Calculations on tetragonal PbSrHf2O6 (space group P4/mmm) with MACE-MPA-0 (machine-learned potential) yield a lowest optical phonon frequency at Γ (imaginary shown as negative) of -89.45 1/cm. With PBEsol, we obtain for hexagonal ZrN (space group P6_3/mmc) (ε_biax = -4.5% in the (0001) plane) a lowest optical phonon frequency at Γ (imaginary shown as negative) of 197.3 1/cm. Calculations on hexagonal TaC (space group P6_3/mmc) with PBEsol yield an electronic DOS in a window of about ±0.2 eV centered on the Fermi energy of 0.436 states/eV per atom and a total energy with respect to the NaCl-type structure of 232.2 meV/atom. With SevenNet-l3i5 (machine-learned potential), we obtain for tetragonal NbTaC2 (space group P4/mmm) a formation energy per atom of -0.58 eV/atom. Calculations on hexagonal Co2PBr (space group P-6m2) (ε_biax = -1.5% in the (0001) plane) with MACE-MPA-0 (machine-learned potential) yield a lowest optical phonon frequency at Γ (imaginary shown as negative) of 57.61 1/cm. In the lab, PbZr0.5Ti0.5O3 (alloy) shows a bulk modulus of 76 GPa (ceramic, sample possibly porous). With PBE, we obtain for tetragonal Pb2ZrTiO6 (space group P4/mmm) (starting from the P4/mmm structure) a bulk modulus of 164 GPa. With PBE, we obtain for orthorhombic In4GaP5 (space group Imm2) (+3% [001] uniaxial strain) a V/N of 25.7 Å3/atom. Calculations on orthorhombic Hf3VO8 (space group Pmmm) with PBEsol yield a calculated energy gap of 0.00 eV. Calculations on trigonal Se (space group P3_121) ((0001) in-plane biaxial strain of +2.4%, no out-of-plane cell relaxation) with PBE+D3(BJ) yield a strain energy Es of 2.246 meV/atom and an average in-plane stress (σxx + σyy)/2 (tensile > 0) of 0.948 GPa. With PBE, we obtain for rhombohedral Mg2GeSiO6 (space group R3) (ε_biax = +0.5% in the (0001) plane) a me* of 0.40 mₑ. Calculations on Cu2InGaSe4 (space group I-4) (+2% biaxial strain in the (001) plane, other dimensions held) with LDA yield a strain energy Es of 8.185 meV/atom and an average in-plane stress (σxx + σyy)/2 (tensile > 0) of 2.758 GPa. Calculations on NbWO4 (space group Cmmm) (-0.8% uniaxial strain along [010]) with PBE yield a calculated energy gap of 0.00 eV. With GFN1-xTB (tight binding), we obtain for monoclinic W4S5Se3 (space group Pm) (ε_biax = +1% in the (001) plane) (remark: doubtful: it relaxed to a cell whose proportions differ from the given one's by over 8%) a calculated minimum direct band gap of 1.724 eV. Calculations on rhombohedral Hf3Mo3Sn2 (space group R32) (ε_biax = +1.2% in the (11-20) plane) with r²SCAN yield a V/N of 19.0 Å3/atom. Calculations on trigonal Hg6SeS2Te3 (space group P31m) with SevenNet-0 (machine-learned potential) yield a lowest optical phonon frequency at Γ (imaginary shown as negative) of 10.77 1/cm. With PET-OMat-S (machine-learned potential), we obtain for Zr3Ti4N7 (space group Immm) a bulk modulus of 249 GPa. With r²SCAN, we obtain for orthorhombic Sn2Si3 (space group Imm2) (constrained to the Ge2Si3 lattice) an electronic DOS in a window of about ±0.2 eV centered on the Fermi energy of 0.077 states/eV per atom. With MS2, we obtain for rock-salt VN (space group Fm-3m) an electronic DOS in a window of about ±0.2 eV centered on the Fermi energy of 0.784 states/eV per atom and a mean magnitude of the group velocity on the Fermi surface of 4.337 10⁵ m/s. With r²SCAN, we obtain for cubic Na3PSe4 (space group I-43m) a lowest optical phonon frequency at Γ (imaginary shown as negative) of 69.75 1/cm. As measured, CsSnF3 (P21/c) has a volume of 22.72 Å³/atom (296 K, diffraction). Calculations on cubic perovskite CsSnF3 with PBEsol yield a V/N of 20.9 Å3/atom. Calculations on BiSbS3 (space group Cm) with PBE+D3 yield a V/N of 25.4 Å3/atom. With r²SCAN, we obtain for WRe (space group Cmmm) (remark: without LO-TO splitting) a highest optical phonon frequency at Γ of 198 1/cm. Calculations on monoclinic ZrSn3S3Se5 (space group Pm) with PBE+D3(BJ) yield a V/N of 24.4 Å3/atom. With vdW-DF, we obtain for hexagonal B2NP (space group P-6m2) (at p = 1.5 GPa) a me* of 0.16 mₑ.